When Sr4Fe3SnO12 in Im-3 is calculated with PBE, the calculated density is 5.60 g/cm3, the cohesive energy of the solid is 5.09 eV atom⁻¹ and the electronic density of states at the Fermi level N(EF) is 0.09 per eV per atom. We ran HSEsol on monoclinic CuLuCaS3 in #11 and found that its formation enthalpy is -1.85 eV atom⁻¹. We ran PBE on orthorhombic HgAuCs in #63 and found that its volume per atom is 40.5 Å3/atom. We ran HSE06 on tetragonal MnTe in #129 and found that its calculated bandgap is 2.63 eV. Experimentally, MnTe (hexagonal, P63/mmc) has an optical gap of 1.25 eV (300 K, optical absorption and reflection). When orthorhombic PtCd2S4 in #65 is calculated with HSE06 with spin-orbit coupling, the calculated bandgap is 1.06 eV. When Gd9O3N7 in Cm is calculated with PBE, the calculated density is 8.52 g/cm3, the E_hull (compound itself excluded from the hull) is 37 meV/atom and the cohesive energy of the solid is 6.20 eV atom⁻¹. We ran r²SCAN on hexagonal CuK3C4 in #194 and found that its magnetic moment is 0.00 μB/atom. When orthorhombic RhFeZnO4 in #74 is calculated with r2SCAN+U, the formation enthalpy is -1.48 eV atom⁻¹. When rhombohedral CsAtF6 in #148 is calculated with r2SCAN+rVV10, the magnetic moment is 0.00 μB/atom. We ran r2SCAN+rVV10 on orthorhombic PH2Cl in #62 and found that its calculated lowest direct bandgap is 4.07 eV. We ran r2SCAN+U on VNaSi2O6 pyroxene and found that its volume change upon sodium uptake relative to the sodium-free structure is 4.5 %, its mean deinsertion voltage from the starting composition to the Na-free host is 3.23 V, its average binding energy of the Na atoms is 3.23 eV atom⁻¹, its energy above the convex hull of competing phases for the host emptied of all sodium is 61 meV/atom and its average voltage for complete sodium deintercalation is 3.23 V. We ran PBE+U on orthorhombic VNiO4 in #63 and found that its magnetic moment is 0.17 μB/atom. When rhombohedral TcNa2I6 in #148 is calculated with r2SCAN+rVV10, the largest atomic magnetic moment is 2.37 μ_B, the volume magnetization μ0M is 0.00 T and the lowest energy among non-FM spin configurations, referenced to FM is -8 meV per magnetic atom. When trigonal CrTmTeO6 in #163 is calculated with r2SCAN+rVV10 (remark: 4f levels left out), the calculated bandgap is 2.74 eV. When monoclinic Al2FeI8 in #12 is calculated with r2SCAN+U+rVV10, the magnetic moment is 0.00 μB/atom. We ran r2SCAN+rVV10 on Mn2ZnAs2 in P-4m2 and found that its volume per atom is 19.8 Å3/atom. Experiment gives Mn2ZnAs2 (P-3m1) a volume of 19.13 Å³/atom (diffraction).